Calculated properties

Ra₂ZrO₄ (I4/mmm), neutral radium monovacancy, 35-atom simulation cell
functional: HSE
theoretical maximum bandgap in the neighbourhood of the Fermi energy: 3.908 eV
theoretical E_LUMO − E_HOMO: 0.261 eV
M_tot per cell: 2 Bohr magnetons
maximum atom-resolved spin moment: 0.385 Bohr magnetons

β-osmium tetraphosphide (P1̄)
functional: SCAN
theoretical maximum bandgap in the neighbourhood of the Fermi energy: 1.567 eV
theoretical E_LUMO − E_HOMO: 1.567 eV
lab value: band gap = 0.6 eV (h, triclinic, powder, 450 to 500 K, thermal gap, twice the resistivity activation energy, resistivity vs temperature)

zinc-blende beryllium sulfide (F4̄3m), beryllium-site tin, 1 in every 27 substituted
functional: HISS
theoretical maximum bandgap in the neighbourhood of the Fermi energy: 2.392 eV
theoretical E_LUMO − E_HOMO: 1.295 eV
lab value: undoped BeS (F-43m): band gap = 5.5 eV

RbNa2TaSe4 (I-42m), P substituting for Se, 1 in 16
functional: HSE
remark: doubtful: the cells may differ in a second way, such as a distortion that only some of them made, so their differences needn't come from the stated change
theoretical maximum bandgap in the neighbourhood of the Fermi energy: 1.393 eV
theoretical E_LUMO − E_HOMO: 1.393 eV

fergusonite lanthanum niobate, niobium-site cadmium, 1 in every 4 substituted
functional: DD-PBE0
theoretical maximum bandgap in the neighbourhood of the Fermi energy: 2.668 eV
theoretical E_LUMO − E_HOMO: 0.833 eV
M_tot per cell: 3 Bohr magnetons
maximum atom-resolved spin moment: 0.650 Bohr magnetons
lab value: LaNbO4 (C2/c): optical gap = 4.35 eV (from a fit that allows for excitons, at an unstated temperature, by diffuse reflectance, on a powder)

potassium niobate (Amm2), niobium-site bismuth, 1 in every 6 substituted
functional: HSEsol
theoretical maximum bandgap in the neighbourhood of the Fermi energy: 2.724 eV
theoretical E_LUMO − E_HOMO: 2.724 eV

HfV2WO10 (P4), neutral V vacancy, 28-atom cell
functional: HSE
theoretical maximum bandgap in the neighbourhood of the Fermi energy: 2.480 eV
theoretical E_LUMO − E_HOMO: 0.066 eV
M_tot per cell: 1 Bohr magnetons
maximum atom-resolved spin moment: 0.205 Bohr magnetons

YAlCO (P6₃mc), carbon-site nitrogen, 1 in every 8 substituted
functional: GGA-PBEsol
theoretical maximum bandgap in the neighbourhood of the Fermi energy: 1.183 eV
theoretical E_LUMO − E_HOMO: 0.000 eV

gold(I) iodide (C2/m), neutral gold monovacancy (site 1 of 2), 32-atom simulation cell
functional: HSE06+D3(BJ)
theoretical maximum bandgap in the neighbourhood of the Fermi energy: 2.102 eV
theoretical E_LUMO − E_HOMO: 0.000 eV

M-YTaO4 (C2/c), Ca substituting for Ta, 1 in 4
functional: optB86b-vdW
theoretical maximum bandgap in the neighbourhood of the Fermi energy: 3.333 eV
theoretical E_LUMO − E_HOMO: 0.000 eV
lab value: undoped YTaO4 (C2/c): band gap = 5.0 eV (transmittance)

antimony sulfoiodide (C2/m), neutral antimony antisite on the iodine site, 36-atom simulation cell
functional: vdW-DF2
theoretical maximum bandgap in the neighbourhood of the Fermi energy: 0.732 eV
theoretical E_LUMO − E_HOMO: 0.732 eV
lab value: undoped SbSI (paraelectric, Pnma): optical gap = 1.95 eV (300 K, optical absorption edge)

Hg₂Zn₂SeTe₃ (Pm), selenium-site chlorine (site 1 of 2), 1 in every 4 substituted
functional: r2SCAN+D3(BJ)
remark: doubtful
theoretical maximum bandgap in the neighbourhood of the Fermi energy: 0.248 eV